First-principles data

Calculations on BaSeF [C2/m] with r2SCAN+rVV10 yield a calculated density of 5.39 g/cm^3, a decomposition energy (negative if stable) of -14 meV atom⁻¹ and an E_coh of 4.87 eV atom⁻¹.

With r²SCAN, we obtain for Mn₅Co₃ (110) [P4/mmm] a work function of 4.5 eV.

With r2SCAN+DMFT at 1200 K, paramagnetic, we obtain for ZrVO₄ [P2/c] (double counting: following, bands: r2scan, kelvin: 1200) a largest PM-state long-lived site magnetic moment along one axis calculated with DMFT of 0.98 μ_B and a largest single-axis instantaneous local moment from dynamical mean-field theory of 1.52 μ_B.

Calculations on GeAs₂S₆ [R3] with HSE06 yield a calculated VBM–CBM gap of 1.4 eV.

With r²SCAN, we obtain for Hg3ZnTe4 [I-42m] a calculated density of 7.28 g/cm^3, a decomposition energy (negative if stable) of 5 meV atom⁻¹, an E_coh of 1.78 eV atom⁻¹ and a total density of states (TDOS) at EF of 0.00 per eV per atom.

Calculations on Ti₃SnC [Pm-3m] with r²SCAN yield a largest atom-resolved magnetic moment of 0.42 μ_B, a μ0M of 0.00 T, a modulus of the electron spin polarization P(EF) of 0.00 % and an energy gain of the FM state over the most stable alternative spin configuration of -14 meV per magnetic atom.

Calculations on BiTeSe₄ [P2/m] with rev-vdW-DF2 yield a calculated density of 6.55 g/cm^3, a decomposition energy (negative if stable) of 88 meV atom⁻¹ and a total density of states (TDOS) at EF of 0.49 per eV per atom.

With r²SCAN, we obtain for Mn₂FeSbO₆ [Pc] (remark: the magnetic order is undecided) a magnetic moment of 0.0 Bohr magnetons per atom. Measurements on Mn2FeSbO6 (ilmenite-type, Fe/Sb disordered, R-3) find a saturation moment per atom of 0.435 μB (ceramic, 10 K, SQUID magnetometry).

With HSE06, we obtain for K₂MnGe₃O₈ [R3m] an E (HSE06) of 82 GPa, a G of 31 GPa, a B0 of 86 GPa and a vl of 5.577 km/s.

With r²SCAN, we obtain for beta-HfMo₂O₈ [C2/c] a calculated VBM–CBM gap of 3.3 eV.

Calculations on clinopyroxene MgGeO3 [C2/c] with r²SCAN yield a magnetic moment of 0.0 Bohr magnetons per atom.

With r²SCAN, we obtain for Co₈Pt₃ (001) [C2/m] a surface energy γ of 2.1 J/m².